First-principles data

Al$_4$ZnPt in I422, No. 97, +1.6% uniaxial strain along [001] / r2SCAN meta-GGA / mean density of states in a window of roughly ±0.2 eV centred on E$_F$ 0.336 states/eV per atom
WC-type tantalum mononitride, at 9 GPa / WC / mean density of states in a window of roughly ±0.2 eV centred on E$_F$ 0.035 states/eV per atom
NbHfPb$_2$O$_6$ in P4/mmm, No. 123, -0.75% biaxial strain in the (001) plane / DFT (PBEsol) / mean density of states in a window of roughly ±0.2 eV centred on E$_F$ 0.356 states/eV per atom / mean in-plane stress σ$_∥$ (positive = tensile) -3.025 GPa
Mo2PtAg in Pmm2, -3.6% uniaxial strain along [010] / DFT (PBEsol) / mean density of states in a window of roughly ±0.2 eV centred on E$_F$ 0.545 states/eV per atom
WTi in Pm$\bar{3}$m, No. 221 / DFT (PBE) / mean density of states in a window of roughly ±0.2 eV centred on E$_F$ 1.686 states/eV per atom / average Fermi velocity 4.426 10⁵ m/s
Ti$_4$WC$_5$ in R$\bar{3}$m, No. 166 / r2SCAN meta-GGA / mean density of states in a window of roughly ±0.2 eV centred on E$_F$ 0.212 states/eV per atom
Sn$_2$Cu$_3$Au$_3$ in Amm2, No. 38, -1.5% uniaxial strain along [010] / DFT (PBEsol) / mean density of states in a window of roughly ±0.2 eV centred on E$_F$ 0.266 states/eV per atom / strain energy 0.626 meV per atom / σ$_{uniaxial}$ (tensile > 0) -0.731 GPa
SnAgNa$_2$ in P6$_3$/mmc, No. 194 / LAK / mean density of states in a window of roughly ±0.2 eV centred on E$_F$ 0.525 states/eV per atom
PdHf$_2$ in I4/mmm, No. 139 / r²SCAN+rVV10 / mean density of states in a window of roughly ±0.2 eV centred on E$_F$ 0.567 states/eV per atom / average Fermi velocity 5.095 10⁵ m/s
Ta$_2$NbTi$_2$C$_5$ in Imm2, No. 44 / LAK / mean density of states in a window of roughly ±0.2 eV centred on E$_F$ 0.312 states/eV per atom
Zr4CN3 in R-3m, -2.4% biaxial strain in the (0001) plane / DFT (PBEsol) / mean density of states in a window of roughly ±0.2 eV centred on E$_F$ 0.275 states/eV per atom / strain energy 22.57 meV per atom / mean in-plane stress σ$_∥$ (positive = tensile) -12.76 GPa
tetrataenite (NiFe) / DFT (PBEsol) / mean density of states in a window of roughly ±0.2 eV centred on E$_F$ 0.645 states/eV per atom / average Fermi velocity 4.546 10⁵ m/s / near-E$_F$ spin polarization -31.02 % / largest local magnetic moment (spin contribution) 2.534 μ_B; vs measured: Fe0.5Ni0.5 (alloy, Fm-3m): ordered moment = 2.54 μB (single crystal, for Fe, 300 K, disordered, neutron scattering)
CSi$_3$ in R3m, No. 160, +2.4% biaxial strain in the (0001) plane, other dimensions held / r2SCAN meta-GGA / mean density of states in a window of roughly ±0.2 eV centred on E$_F$ 0.141 states/eV per atom
HfNiSi2 in Pmn21 / WC / mean density of states in a window of roughly ±0.2 eV centred on E$_F$ 0.296 states/eV per atom
AgCuSnBi in Pmm2 / DFT (PBE) / mean density of states in a window of roughly ±0.2 eV centred on E$_F$ 0.423 states/eV per atom
Sn$_2$CuAg$_5$ in Pmm2, No. 25, +6.75% shear strain between [010] and [100] / PBE+D3 / mean density of states in a window of roughly ±0.2 eV centred on E$_F$ 0.288 states/eV per atom
indium bismuthide in P4/nmm, No. 129 / DFT (PBE) / mean density of states in a window of roughly ±0.2 eV centred on E$_F$ 0.292 states/eV per atom / average Fermi velocity 6.464 10⁵ m/s
SnZrTe$_4$, nanosheet / DFT (PBE) / mean density of states in a window of roughly ±0.2 eV centred on E$_F$ 0.308 states/eV per atom
Mo$_2$Nb in P$\bar{3}$m1, No. 164 / DFT (PBE) / mean density of states in a window of roughly ±0.2 eV centred on E$_F$ 0.559 states/eV per atom
metallic lithium in Im$\bar{3}$m, No. 229 / DFT (PBE) / mean density of states in a window of roughly ±0.2 eV centred on E$_F$ 0.481 states/eV per atom / average Fermi velocity 8.380 10⁵ m/s / ħω_p (directional average) 6.707 eV / ρ × λ (directional average) 9.462 10⁻¹⁶ Ω m²; vs measured: plasma energy = 6.4 eV (Drude fit to optical data)
BaPt5 in P6/mmm / revPBE / mean density of states in a window of roughly ±0.2 eV centred on E$_F$ 0.639 states/eV per atom
Cd$_2$Hf in Fd$\bar{3}$m, No. 227 / DFT-LDA / mean density of states in a window of roughly ±0.2 eV centred on E$_F$ 1.252 states/eV per atom
NbErS$_4$ in I$\bar{4}$m2, No. 119 / DFT (PBEsol) / mean density of states in a window of roughly ±0.2 eV centred on E$_F$ 3.426 states/eV per atom
NiAs-type CrTe in P63/mmc / DFT-LDA / mean density of states in a window of roughly ±0.2 eV centred on E$_F$ 0.711 states/eV per atom / average Fermi velocity 3.681 10⁵ m/s / near-E$_F$ spin polarization 44.64 % / largest local magnetic moment (spin contribution) 3.623 μ_B; vs measured: ordered moment = 2.45 μB (NiAs type, for Cr)